compound	symmetry	case	observed	functional	remark	result
Ca3SbP	Pm-3m	-	-	r²SCAN+rVV10	-	elastic shear modulus 31 GPa; Young's modulus E 76 GPa
AgScO₂	P6₃/mmc, No. 194	-	-	a model fitted to full electron-phonon transport (PBEsol, on bands fitted to HSE06's)	-	maximum p-type power factor (direction-averaged, from a model fitted to full matrix elements) 12 μW/(cm K²)
ScNb₂O₆	P4₂/mnm, No. 136	-	-	PBEsol+U	-	total (electronic + ionic) dielectric constant 43.9
ZrSnSe₄	Imm2, No. 44	-	-	phonons at Γ and the response to a field (r²SCAN)	-	static relative permittivity supplied to AMSET 19.6; effective polar-optical-phonon (POP) energy 18 meV
BaMnF₄	Cmc2₁, No. 36	-	ordered moment = 4.8 μB (for Mn, neutron diffraction)	r²SCAN+U	-	max. atomic moment 4.20 Bohr magnetons; saturation magnetisation μ_0M_s 0.00 T; energy advantage of parallel spin alignment over the best alternative arrangement -15 meV per magnetic atom
AlGeTe₃	P3̄1m, No. 162	-	-	r2SCAN	-	formation energy per atom -0.30 eV/atom
Ba₂YGaTe₅	Cmc2₁, No. 36	-	-	phonons at Γ and the response to a field (r²SCAN+rVV10)	-	static relative permittivity supplied to AMSET 14.0; effective polar-optical-phonon (POP) energy 15 meV
monazite-type BiPO₄	-	-	formation enthalpy = -1173 kJ/mol, or -2.026 eV/atom (monoclinic)	r2SCAN	-	formation energy per atom -2.09 eV/atom
Hf₂CuGa₃	Cm, No. 8	-	-	r2SCAN	-	hyperbolic window width ΔE 0.00 eV; metric chroma (C*) 3; lightness in CIE L*a*b* colour space 74; color coordinate a* 2; CIELAB b* -2; minimum plasma energy over polarizations 3.06 eV
Tm2GeTe	R-3m	-	-	r²SCAN+rVV10	4f levels left out	calculated electronic band gap 0.00 eV
Cd₂ZnTe₂S	Cmc2₁, No. 36	-	-	perturbation theory (r²SCAN)	-	AMSET input high-frequency relative permittivity 6.9
Y₆CN₂	C2/m, No. 12	-	-	r2SCAN	-	ω_log 22.7 meV; λ⟨ω²⟩ (r2SCAN) 271 meV²
Ba₃Ag₃In	Cmcm, No. 63	-	-	Meep, on r²SCAN	-	extinction ratio of the wire grid at 193 nm 4.8 dB; pass-axis transmittance of the wire grid at 193 nm 18 %
CaCr2O(PO4)2	Pnma	-	-	r²SCAN+U	-	volume 11.6 Å³ per atom
Sc₆C₂O₃	C2/m, No. 12	-	-	phonons alone in r²SCAN, at 300 K	-	electron λ_mfp (300 K, r2SCAN) 8.6 nm
LaPdSiH	P6̄m2, No. 187	-	-	r2SCAN	-	volume 16.8 Å³ per atom
K2SnP2S6	P-3	-	-	r²SCAN+rVV10	-	ρ 2.81 g/cm^3; energy above the convex hull of competing phases 36 meV atom⁻¹; cohesive energy (E_coh) 3.56 eV/atom
PbGa₂O₄	Ama2, No. 40	-	-	DD-RSH-CAM with spin-orbit coupling	-	calculated electronic band gap 5.75 eV
Sc3AlSi2	Cmcm	-	-	r²SCAN, quasi-harmonic to first order	-	α_V/3 at 300 K (r2SCAN) 9.5 ×10⁻⁶ K⁻¹; mean α_L (r²SCAN, 300–1000 K) 10.5 ×10⁻⁶ K⁻¹; thermodynamic Gruneisen parameter γ_th at T = 300 K from the r2SCAN meta-GGA 1.348; (∂P/∂T)_V at 300 K (r2SCAN) 2.63 MPa/K
NiSbO₄	Cmmm, No. 65	-	-	r2SCAN	-	ΔR between polarizations at 633 nm 19 points; average interband ε_2 from 800 to 2500 nm 4.8; average 700–1350 nm optical absorption per particle volume for a small spherical nanoparticle in water 15.5 μm² per μm³; average 400–700 nm optical absorption per particle volume for a small spherical nanoparticle in water 10.8 μm² per μm³
TlSn2Te3	P-3m1	-	-	r²SCAN+rVV10	-	volume 32.1 Å³ per atom
CuZn3GaS5	P1	-	-	HSE06	-	calculated electronic band gap 2.70 eV
Er₃RuC₄	Immm, No. 71	-	-	r2SCAN	-	elastic shear modulus 95 GPa; Young's modulus E 241 GPa
CoPd3	Pm-3m	-	-	r2SCAN	-	ρ 11.03 g/cm^3; cohesive energy (E_coh) 4.25 eV/atom
(111) B33 ZrPd surface	-	-	-	r²SCAN+rVV10	-	work function φ 4.00 eV
BaCrN₂	P4/nmm, No. 129	-	-	r2SCAN	-	elastic shear modulus 44 GPa; Young's modulus E 118 GPa
NaZn₂Al₄	Cmmm, No. 65	-	-	r²SCAN, for the best-conducting or the mean polarisation	-	ħω_p of the lowest plasmon (most conductive polarisation or polarisation average) 13.23 eV
(115) Ta₂Au surface	Fmmm, No. 69	-	-	r2SCAN	-	work function φ 4.39 eV
CaHgO₂	R3̄m, No. 166	compare: mixture	-	LDA	-	volume in the local-density approximation 16.23 Å³ per atom; LDA-calculated formation enthalpy ΔH_f at 0 K -2.022 eV/atom
NiTiTeO6	P42nm	temperature: 300	-	Boltzmann equation in r²SCAN+U	-	mean relative phonon linewidth at 300 K (r2SCAN+U) 1.2 %; off-diagonal share of the phonon thermal conductivity at 300 K in an r2SCAN+U BTE calculation 2.47 %
Hf₃CS₃	P2₁/m, No. 11	-	-	r2SCAN	-	ρ 8.66 g/cm^3; energy above the convex hull of competing phases 11 meV atom⁻¹; cohesive energy (E_coh) 6.73 eV/atom; DOS at E_F 0.19 per eV per atom
ScGaO3	C2/m	-	-	r²SCAN, of the electrons alone, at long wavelengths	-	double refraction 0.088; refraction index 1.961